According to DFT-LDA, perovskite-structured CaTiO3 ((001) thin film at a biaxial misfit strain of 0%, Pnma symmetry, a ≤ b in pseudocubic notation) (remark: not checked against measurements) has an a-axis lattice constant of 3.767 Å, a b-axis length of 3.767 Å, a unit cell parameter c of 3.771 Å, a volume per formula unit of 53.49 Å3, a mean octahedron–anion–octahedron bond angle of 153.0 ° and a max. cell-angle deviation from 90° of 1.2 °. As measured, YAg (Pm-3m) has a = 3.62 Å (CsCl type, 298 K). At the RPBE level, YAg (Pm-3m) shows a cell parameter a of 3.688 Å. In the lab, NaAlSi (P4/nmm) shows a = 4.125, c = 7.368 Å (tetragonal anti-PbFCl type, single crystal, single-crystal X-ray diffraction). According to r²SCAN, NaAlSi (P4/nmm) has a cell parameter a of 4.112 Å and a unit-cell parameter c of 7.316 Å. According to r²SCAN, wurtzite AlN doped with 33.3% Lu on the cation sites ((0001) film, εxx = εyy = -2%, single SQS cell (Al32Lu16N48)) (remark: not checked against measurements) has an a-axis lattice constant of 3.249 Å and a c lattice parameter of 5.232 Å. According to GGA-PBEsol, perovskite-structured BaSnO3 ((001) film at +1% biaxial strain, space group Fmmm, pseudocubic axes a ≤ b) (remark: not checked against measurements; its symmetry isn't settled) has an a-axis lattice constant of 4.164 Å, a b-axis length of 4.164 Å, a unit cell parameter c of 4.094 Å, a volume per formula unit of 70.97 Å3 and a mean octahedron–anion–octahedron bond angle of 174.4 °. In experiments on LiGe (I41/amd), a = 4.053, c = 23.282 Å (high-pressure phase, powder). According to r²SCAN, LiGe (I4_1/amd) has a cell parameter a of 4.034 Å and a unit-cell parameter c of 23.174 Å. At the DFT-LDA level, wurtzite ZnO doped with 4.17% Mg on the cation sites (zero external stress, random alloy modelled by one Zn46Mg2O48 SQS) (remark: not checked against measurements) shows an a-axis lattice constant of 3.189 Å and a c lattice parameter of 5.150 Å. At the r²SCAN+rVV10 level, wz-AlN:Ca,Si with 12.5% Ca and 12.5% Si as percentages of all cation sites (zero external stress, random alloy modelled by one Al36Ca6Si6N48 SQS) (remark: not checked against measurements) shows an a-axis lattice constant of 3.165 Å and a c lattice parameter of 5.048 Å.